Computed values

Task: estimate the DFT (r2SCAN) result for ordered Cd0.5Zn0.5Hf2O5 [Amm2, no. 38] (fixed CdZnGe4O10 cell).
Answer: computed direct band gap 4.398 eV

Task: estimate the PET-OMat-S (machine-learned potential) result for Cd2Ge [Fm-3m, no. 225].
Answer: frequency of the lowest Γ-point optical mode (negative values denote imaginary frequencies) 82.75 cm^-1

Task: estimate the DFT (PBE) result for ordered LiTa0.5Nb0.5O3 [R-3, no. 148] (+3% [0001] uniaxial strain).
Answer: computed direct band gap 2.875 eV

Q: What does HSE06+D3(BJ) give for In4Ga2P3As3 [Cm, no. 8] (+5.4% [001]/[010] shear strain)?
A: The computed energy gap is 0.91 eV.

Task: estimate the DFT (PBE) result for KAu3O2 [P-3m1].
Answer: mean atomic volume 25.3 Å³ per atom

Task: estimate the DFT (PBE) result for NbW2IrO8 [Cmmm, no. 65].
Answer: unit cell dimension a 6.924 angstrom, b 6.973 angstrom, c 5.719 angstrom, mass per unit volume 9.390 g/cm3, average nearest-neighbor distance 1.988 angstrom and shortest Nb nearest-neighbour distance 2.044 angstrom

Task: estimate the PET-OMat-S (machine-learned potential) result for CsInCl4 [P42/nmc, no. 137] (biaxially strained by -2.25% in the (001) plane).
Answer: total energy per atom referenced to zero strain 1.799 meV per atom and mean in-plane normal stress in the tension-positive convention -0.337 GPa

Task: estimate the DFT (PBEsol) result for CdHgZnS3 [P3m1, no. 156] (+6.75% [1-100]/[11-20] shear strain).
Answer: average nearest-neighbor distance 2.418 angstrom, shortest Cd nearest-neighbour distance 2.495 angstrom and largest Cd–ligand distance in the first coordination shell 2.498 angstrom

Task: estimate the DFT (PBEsol) result for CdSnHg2Se4 [Pmmm, no. 47].
Answer: unit cell dimension a 4.064 angstrom, b 5.722 angstrom, c 8.078 angstrom, mass per unit volume 8.383 g/cm3, average nearest-neighbor distance 2.841 angstrom and shortest Se nearest-neighbour distance 2.825 angstrom

Task: estimate the DFT (PBEsol) result for LuAgSe2 [P212121, no. 19].
Answer: formation energy -1.14 eV/atom

Task: estimate the DFT (PBEsol) result for TaNbO5 [Pm, no. 6] (biaxially strained by +1.2% in the (001) plane).
Answer: frequency of the lowest Γ-point optical mode (negative values denote imaginary frequencies) -260.7 cm^-1

Q: What does DFT (PBEsol) give for rhombohedral indium sesquioxide?
A: The effective mass of electrons is 0.15 mₑ.
When In2O3 (Ia-3) is measured, the electron mass is 0.3 m_e (density-of-states).

Q: What does DFT (PBE) give for BaZrAl4Ge4 [P2/m] (-1.5% biaxial strain in the (001) plane, other dimensions held)?
A: The density of states within about 0.2 eV of the Fermi energy is 0.407 states/eV per atom and the mean in-plane normal stress in the tension-positive convention is -2.465 GPa.

Q: What does DFT (PBE) give for ordered Cd0.5Zn0.5SnO3 [R3, no. 146]?
A: The direction-averaged hole mass m_h (harmonic mean) is 2.566 mₑ.

Q: What does DFT (PBEsol) give for ordered In0.5Al0.5P0.5Sb0.5 [R3m, no. 160]?
A: The formation energy is -0.12 eV/atom.

Q: What does MACE-MPA-0 (machine-learned potential) give for Hf2TiSe6 [Immm] (remark: doubtful: it relaxed to a cell whose proportions differ from the given one's by over 8%; without LO-TO splitting)?
A: The highest phonon wavenumber at q = 0 (without LO–TO splitting) is 193 cm^-1.

Task: estimate the HSE06@PBE result for SnSO4 [Pnma] (at 3 GPa).
Answer: computed energy gap 4.76 eV

Q: What does DFT-LDA give for TiSiO4 (titanium orthosilicate) [Cmmm, no. 65] (biaxially strained by -0.5% in the (001) plane)?
A: The direction-averaged hole mass m_h (harmonic mean) is 1.589 mₑ, the total energy per atom referenced to zero strain is 0.672 meV per atom and the mean in-plane normal stress in the tension-positive convention is -2.442 GPa.

Task: estimate the DFT (PBEsol) result for wurtzite zinc telluride [P63mc, no. 186] (remark: doubtful).
Answer: average electronic part of the relative permittivity 8.746 and zero-frequency electronic refractive index (directional average) 2.957
Measurements on ZnTe (F-43m) find an electronic permittivity of 7.28 (300 K) and a refractive index of 2.719 (at 2000 nm, 293 K, recommended fit to published measurements).

Q: What does DFT (PBE) give for ZrVN2 [P-6m2, no. 187]?
A: The mean atomic volume is 10.3 Å³ per atom.

Q: What does PET-OMat-S (machine-learned potential) give for Ga3As2Sb [Cm, no. 8] (+0.8% [001] uniaxial strain)?
A: The mean atomic volume is 26.0 Å³ per atom.

Task: estimate the r2SCAN+rVV10 result for AsMnO3 [I4mm, no. 107].
Answer: density of states within about 0.4 eV of the Fermi energy 0.123 states/eV per atom, spin polarization around the Fermi energy 65.04 % and maximum local spin moment 4.187 μB

Task: estimate the PBE+D3(BJ) result for InS [P63/mmc].
Answer: mass per unit volume 4.640 g/cm3, average nearest-neighbor distance 2.531 angstrom, unit cell dimension a 3.876 angstrom, c 16.16 angstrom and ⟨d⟩ from the S site to its 3 NNs 2.531 angstrom
When InS (orthorhombic, Pnnm) is measured, the density is 5.2 g/cm³ (298 K).

Task: estimate the DFT (PBEsol) result for CGeSi4 [Imm2] (+3% uniaxial strain along [100]).
Answer: density of states within about 0.2 eV of the Fermi energy 0.111 states/eV per atom, total energy per atom referenced to zero strain 6.882 meV per atom and uniaxial normal stress (compression negative) 4.281 GPa

Q: What does DFT (PBE) give for Ho2Mn4Tl5 [P21/m, no. 11]?
A: The formation energy is 0.22 eV/atom.

Task: estimate the DFT (PBEsol) result for TlPbI2Br [P4/mmm, no. 123].
Answer: mass per unit volume 5.529 g/cm3, average nearest-neighbor distance 3.249 angstrom, unit cell dimension a 6.228 angstrom, c 5.771 angstrom and shortest Pb nearest-neighbor distance 2.885 angstrom

Task: estimate the DFT (PBE) result for In2Ge2O5 [P-3m1, no. 164].
Answer: effective mass of electrons 0.17 mₑ

Q: What does DFT-LDA give for HfZrIrP [Pm]?
A: The mean atomic volume is 17.1 Å³ per atom.

Task: estimate the DFT (PBEsol) result for Ce3ZrO8 [C2/c, no. 15] (biaxially strained by +1.2% in the (010) plane) (remark: doubtful).
Answer: effective mass of electrons 7.93 mₑ

Q: What does DFT-LDA give for 1T-platinum(IV) sulfide [P-3m1, no. 164] (remark: doubtful: it relaxed to a cell whose proportions differ from the given one's by over 8%)?
A: The mean atomic volume is 16.5 Å³ per atom.
In the lab, PtS2 (P-3m1) shows a volume of 18.26 Å³/atom (diffraction).

Task: estimate the PBE+D3(BJ) result for AgScO2 [P4/mmm, no. 123].
Answer: mean atomic volume 14.0 Å³ per atom

Task: estimate the DFT (PBE) result for RbBr (rubidium bromide) [Fm-3m, no. 225] (fixed KBr cell).
Answer: direction-averaged hole mass m_h (harmonic mean) 1.260 mₑ